Simulation summary

[HISS] Au3Sr2Ge in R-3m, (0001) biaxial strain, ε_∥ = +1.5%, ε_⊥ = 0: theoretical band gap E_g = 0.0 eV
[LDA] Hf2AlO in P63/mmc, on the lattice of Ti2AlO: density of states N(E) averaged over approximately E_F ± 0.2 eV = 0.436 states/eV per atom
[PBEsol] CsClI6 in R-3m: theoretical band gap E_g = 0.6 eV
[WC] Zn3SSe2 in P3m1: theoretical direct band gap = 1.229 eV
[HSE06] In4Au3 in R-3m: theoretical band gap E_g = 0.0 eV
[PBEsol] Mg3PCl3 in Pm-3m: enthalpy of formation = -1.4 eV/atom
[MACE-MPA-0 (machine-learned potential)] Ru3ScC in Pm-3m: frequency of the lowest Γ-point optical mode (negative values denote imaginary frequencies) = 113.4 cm-1
[r2SCANh] Ga2Se2Te in I4_1md, biaxial ε_∥ = -1.5%, (110) plane: mean atomic volume = 28 Å^3/atom [expt.: unstrained Ga2Se2Te (I41md): volume 28.26 Å³/atom (diffraction)]
[PBEsol] Li2CdCl2Br2 in Cmmm: static dielectric constant κ = 17
[PBEsol] MnPd2 in C2/m (remark: not the ground state; without LO-TO splitting): maximum zone-center phonon frequency (no LO-TO splitting) = 229 cm-1
[HSE06+D3(BJ)] SnPtTe3S in P3m1: density of states N(E) averaged over approximately E_F ± 0.2 eV = 0.376 states/eV per atom
[r2SCAN] CsGeTeS2 in P1: ρ = 3.656 g/cm^3, avg. NN distance r_NN = 2.521 Å, unit-cell parameter a = 7.218 Å, b = 7.497 Å, c-axis length = 7.606 Å, mean distance between the Ge site and its first-shell neighbors = 2.450 Å
[LAK] Sn3Pb3S4Se2 in P3m1 (remark: doubtful: it relaxed to a cell whose proportions differ from the given one's by over 8%): mean atomic volume = 30 Å^3/atom
[rVV10] GaInO3 in Cmc2_1, under uniaxial strain of +1.5% in the [100] direction: mean atomic volume = 13 Å^3/atom [expt.: unstrained GaInO3 (P63/mmc): volume 11.42 Å³/atom (diffraction)]
[vdW-DF3-opt2] Au2ZnSnS4 in I-42m, on the lattice of Ag2ZnSnS4: theoretical band gap E_g = 0.0 eV
[r2SCAN] Al2GaAs3 in P3m1, biaxial ε_∥ = +2%, (10-10) plane: c-axis length = 10.02 Å, ρ = 4.107 g/cm^3, avg. NN distance r_NN = 2.463 Å, smallest first-neighbour distance of arsenic = 2.461 Å, longest center-to-vertex distance in the As coordination polyhedron = 2.497 Å, lattice strain perpendicular to the (10-10) planes = -1.147 %
[revTPSS] In2ScYN4 in P4/mmm: theoretical band gap E_g = 0.0 eV
[MACE-MPA-0 (machine-learned potential)] In5N2PAs2 in Imm2: mean atomic volume = 23 Å^3/atom
[HSE12s] Al3TaTi2 in Pmmm: theoretical band gap E_g = 0.0 eV
[r2SCAN] Hf2TaCN2 in I4/mmm: ρ = 13.93 g/cm^3, avg. NN distance r_NN = 2.224 Å, unit-cell parameter a = 3.175 Å, c-axis length = 13.67 Å, average nearest-neighbor distance at the 6-coordinate Ta site = 2.267 Å
[HISS] Ni3Cd2Si in R-3m (remark: without LO-TO splitting): maximum zone-center phonon frequency (no LO-TO splitting) = 371 cm-1
[r2SCAN] Rb2SCl6 in Fm-3m: enthalpy of formation = -1.2 eV/atom
[HSE06+D3(BJ)] SnSTe in P6_3mc, under uniaxial strain of +1% in the [1-100] direction: density of states N(E) averaged over approximately E_F ± 0.2 eV = 0.094 states/eV per atom, E(ε) − E(0) = 0.491 meV atom⁻¹, uniaxial stress (+ tensile, − compressive) = 0.659 GPa
[r2SCAN] ordered Mg0.25Zn0.25Cd0.5Te in Pm: effective mass of electrons = 0.13 m_0